Within r²SCAN+U, HoMnO3 (space group Pnma) is found to have a one-dimensional rms displacement of Ho atoms at 0 K of 0.031 Å, a one-dimensional rms displacement of Mn atoms at 0 K of 0.037 Å and a one-dimensional rms displacement of O atoms at 0 K of 0.054 Å.

RuBi4I2 (space group I4/m) (absolute temperature 600 K) was studied in r²SCAN+rVV10, where its median mean free path Λ of thermal energy carriers equals 7.6 nm, its median phonon group velocity (heat-carrying modes) equals 1.6 km s⁻¹ and its thermal-conductivity-weighted median phonon lifetime equals 6.0 ps.

Valence-band holes in D022 niobium trialuminide was studied in r²SCAN + spin-orbit coupling (remark: The undoped crystal's own electrons and holes change the coefficient by 10 μV/K or more up to 10²¹ per cm³ at 300 K, up to 10²¹ at 600 K and up to 10²¹ at 900 K, and the second set's often at heavier doping and lower temperature too. Those values hang on the overlap, and on giving electrons and holes the same relaxation time. HSE06 gives these bands no gap), where its S (900 K, doping 1e+18 cm⁻³) equals 19 μV K⁻¹, its S (900 K, doping 1e+19 cm⁻³) equals 19 μV K⁻¹, its S (900 K, doping 1e+20 cm⁻³) equals 24 μV K⁻¹ and its S (900 K, doping 1e+21 cm⁻³) equals 55 μV K⁻¹.

germanium (space group P43212) was studied in r2SCAN meta-GGA, where its stiffness coefficient c11 equals 169 GPa, its stiffness coefficient c12 equals 18.4 GPa, its stiffness coefficient c13 equals 28.0 GPa, its stiffness coefficient c33 equals 96.3 GPa, its stiffness coefficient c44 equals 56.7 GPa and its stiffness coefficient c66 equals 46.2 GPa.

Mg4As2O (space group I4/mmm) was studied in r2SCAN meta-GGA, where its wavenumber of the highest-lying longitudinal polar phonon equals 560 cm^-1.

Experimentally, MoTe2 (P63/mmc) has a thermal conductivity of 19 W/(m K) (single crystal, in the basal plane, 300 K, beam-offset TDTR) and a thermal conductivity of 2.5 W/(m K) (single crystal, along c, 300 K, TDTR). Within r²SCAN+rVV10, molybdenum(IV) telluride (space group P-6m2) (absolute temperature 300 K) is found to have a κ_ph ∥ a of 26 W/m-K, a b-axis lattice thermal conductivity of 26 W/m-K and a lattice part of the thermal conductivity along c of 0.96 W/m-K.

Within r²SCAN + spin-orbit coupling, Sr2Sn(Se4)(OH)6·6H2O (space group P-1) (remark: The undoped crystal's own electrons and holes change the coefficient by 10 μV/K or more up to 10¹⁸ per cm³ at 600 K and up to 10¹⁹ at 900 K, and the second set's often at heavier doping and lower temperature too. Those values, of which some even have their sign reversed, hang on the gap, and on giving electrons and holes the same relaxation time. r2SCAN usually makes a gap too narrow. HSE06 gives these bands a gap of 1.45 eV) is found to have an intrinsic thermopower along the most conductive direction at 600 K of -686 μV K⁻¹, an intrinsic thermopower along the most conductive direction at 900 K of -508 μV K⁻¹, an intrinsic Seebeck coefficient along the second most conductive axis at 600 K of -11 μV K⁻¹, an intrinsic Seebeck coefficient along the second most conductive axis at 900 K of 67 μV K⁻¹, an undoped Seebeck coefficient along the third-best conducting direction at 600 K of 847 μV K⁻¹ and an undoped Seebeck coefficient along the third-best conducting direction at 900 K of 624 μV K⁻¹.

Within r2SCAN meta-GGA, lanthanum orthotellurate (space group P212121) is found to have a n (E ∥ a) of 1.971, an index of refraction for b-polarized light of 1.951 and a refractive index for light polarized along the c axis of 1.965.